Computed values

[rev-vdW-DF2] trigonal VSe₂ in P-3m1, #164, spin polarization neglected: volume = 19.6 Å³/atom
[DFT-PBEsol] monoclinic Y₆GeTe₃Se₂ in C2/m, #12: elastic Debye temperature = 289.5 K
[DFT-PBEsol] orthorhombic Sr₃SiO in Pnma, #62: volume = 24.9 Å³/atom; vs lab value: volume 25.54 Å³/atom (diffraction)
[HISS] rhombohedral YMn₃Al₃GaO₁₂ in R-3, #148, up-up-down magnetic order: net moment = 0.20 μB/atom